Simulation summary

Y-doped wurtzite GaN with Y on 8.33% of cation sites, (0001) growth plane, -1% biaxial strain, disorder represented by a single quasi-random Ga₄₄Y₄N₄₈ supercell; r2SCAN (remark: not checked against measurements); a 3.207 Å; unit-cell parameter c 5.255 Å
Ruddlesden-Popper-type Sr₃Ti₂O₇, (001) film at +2% biaxial strain, space group Cmc21, the ideal Ruddlesden-Popper cell's axes a ≤ b; LDA (remark: not checked against measurements; functionals give different space groups); lattice constant a 3.927 Å; b-axis length 3.927 Å; c-axis length 19.753 Å; unit-cell volume per formula unit (V/Z) 152.28 Å^3; mean interoctahedral B–X–B bond angle 174.3 deg
layered hexagonal (held flat) GaN with Be on 8.33% of the cation sites and O on 8.33% of the anion sites, stress-free, one quasi-random Ga44Be4N44O4 cell; r2SCAN (remark: not checked against measurements); a 3.255 Å; unit-cell parameter c 4.799 Å
Ca-doped wurtzite ZnO with Ca on 25% of cation sites, (0001) growth plane, -1% biaxial strain, disorder represented by a single quasi-random Zn₃₆Ca₁₂O₄₈ supercell; r2SCAN (remark: not checked against measurements); a 3.344 Å; unit-cell parameter c 5.305 Å
tetragonal BaNi₂As₂; r2SCAN; lattice constant a 4.090 Å; c-axis length 11.998 Å [measured: a = 4.147, c = 11.619 Å (ThCr2Si2-type tetragonal, 300 K)]
polar orthorhombic (Pca21) ZrO2 with S on 6.25% of the anion sites, unstrained Zr₃₂O₆₀S₄ supercell; PBEsol (remark: not checked against measurements); a 5.307 Å; b-axis lattice constant 5.132 Å; unit-cell parameter c 5.086 Å
Ge-substituted rutile TiO₂ (1 Ge_Ti per 8-f.u. cell), (110) film at +2% biaxial strain, space group Cm, the ideal rutile cell's axes a ≤ b; PBEsol (remark: not checked against measurements; for one orientation of the dopants); lattice constant a 4.592 Å; b-axis length 4.592 Å; c-axis length 2.995 Å; unit-cell volume per formula unit (V/Z) 31.57 Å^3; maximum angular distortion of the unit cell from 90° 1.6 deg
Mg and Ti co-doped wurtzite GaN (16.7% and 16.7% of cation sites, respectively), (0001) growth plane, 0% biaxial strain, disorder represented by a single quasi-random Ga₃₂Mg₈Ti₈N₄₈ supercell; r2SCAN (remark: not checked against measurements); a 3.235 Å; unit-cell parameter c 5.188 Å
layered hexagonal (held flat) AlN with In on 33.3% of the cation sites, clamped to the wurtzite phase's (0001) plane at +1% biaxial strain, one quasi-random Al32In16N48 cell; r2SCAN+rVV10 (remark: not checked against measurements); a 3.274 Å; unit-cell parameter c 4.822 Å
polar orthorhombic (Pca21) ZrO₂ with Ce on 6.25% of the cation sites, (111) growth plane, -2% biaxial strain, disorder represented by a single quasi-random Zr₃₀Ce₂O₆₄ supercell; r2SCAN+rVV10 (remark: not checked against measurements); a 5.237 Å; b-axis lattice constant 5.058 Å; unit-cell parameter c 5.086 Å
GaN with 8.33% cation-site Gd doping in the layered-hexagonal (h-BN-type) phase, layers held planar, unstressed, disorder represented by a single Ga₄₄Gd₄N₄₈ quasirandom cell; r2SCAN+rVV10 (remark: not checked against measurements); a 3.367 Å; unit-cell parameter c 4.731 Å
polar orthorhombic (Pca21) ZrO₂ with C on 6.25% of the cation sites, unstressed, disorder represented by a single Zr₃₀C₂O₆₄ quasirandom cell; HSE06 (remark: not checked against measurements); a 5.266 Å; b-axis lattice constant 5.071 Å; unit-cell parameter c 5.081 Å
polar orthorhombic (Pca21) Hf0.5Zr0.5O2, (101) film at +1% biaxial strain, one quasi-random Hf16Zr16O64 cell; LDA (remark: not checked against measurements); a 5.199 Å; b-axis lattice constant 5.047 Å; unit-cell parameter c 5.018 Å
Tl [Im-3m]; r2SCAN (remark: the lattice has imaginary phonons at 295 K in one or more functionals); lattice constant a 3.917 Å [measured: a = 3.882 Å (β, bcc (A2), phase stable above 231 C)]
CaHg₂ [P6/mmm, #191]; PBEsol; lattice constant a 4.904 Å; c-axis length 3.502 Å [measured: a = 4.887, c = 3.573 Å (AlB2 type)]
layered hexagonal (held flat) AlN with In on 16.7% of the cation sites, clamped to the wurtzite phase's (0001) plane at -2% biaxial strain, one quasi-random Al40In8N48 cell; PBEsol (remark: not checked against measurements); a 3.115 Å; unit-cell parameter c 4.893 Å
magnesium and hafnium co-doped zinc blende GaN, 25 at.% Mg and 25 at.% Hf on the cation sublattice, unstressed, disorder represented by a single Ga₂₄Mg₁₂Hf₁₂N₄₈ quasirandom cell; r2SCAN+rVV10 (remark: not checked against measurements); a 4.652 Å
Sr₂PbGe₂ [Cmmm, #65], lattice constants a < c < b; r2SCAN; lattice constant a 4.027 Å; cell length b 15.387 Å; c-axis length 4.687 Å [measured: a = 4.024, b = 15.423, c = 4.633 Å (single crystal, single-crystal XRD, on the paper's own axes)]
polar orthorhombic (Pca21) HfO2 with Al on 3.12% of the cation sites and Ta on 3.12% of the cation sites, stress-free, one quasi-random Hf30AlTaO64 cell; r2SCAN (remark: not checked against measurements); a 5.248 Å; b-axis lattice constant 5.012 Å; unit-cell parameter c 5.048 Å
wurtzite AlN with Ca on 16.7% of the cation sites and Hf on 16.7% of the cation sites, (0001) film at 0% biaxial strain, one quasi-random Al32Ca8Hf8N48 cell; r2SCAN (remark: not checked against measurements); a 3.302 Å; unit-cell parameter c 5.154 Å
polar orthorhombic (Pca21) Hf₀.₅Zr₀.₅O₂ with C on 3.12% of the cation sites, unstressed, disorder represented by a single Zr₁₆Hf₁₅CO₆₄ quasirandom cell; HSE06 (remark: not checked against measurements); a 5.257 Å; b-axis lattice constant 5.053 Å; unit-cell parameter c 5.075 Å
orthorhombic PtSi [Pnma, #62]; PBEsol (remark: the lattice has imaginary phonons at 295 K in one or more functionals); lattice constant a 5.5794 Å; cell length b 3.6084 Å; c-axis length 5.9181 Å [measured: a = 5.577, b = 3.587, c = 5.916 Å (diffraction, on the paper's own axes)]
layered hexagonal (held flat) AlN with Sc on 41.7% of the cation sites, clamped to the wurtzite phase's (0001) plane at -1% biaxial strain, one quasi-random Al28Sc20N48 cell; r2SCAN+rVV10 (remark: not checked against measurements); a 3.275 Å; unit-cell parameter c 4.530 Å
Lu-doped wurtzite Al₀.₆₇Sc₀.₃₃N with Lu on 16.7% of cation sites, unstressed, disorder represented by a single Al₂₄Sc₁₆Lu₈N₄₈ quasirandom cell; LDA (remark: not checked against measurements); a 3.386 Å; unit-cell parameter c 4.804 Å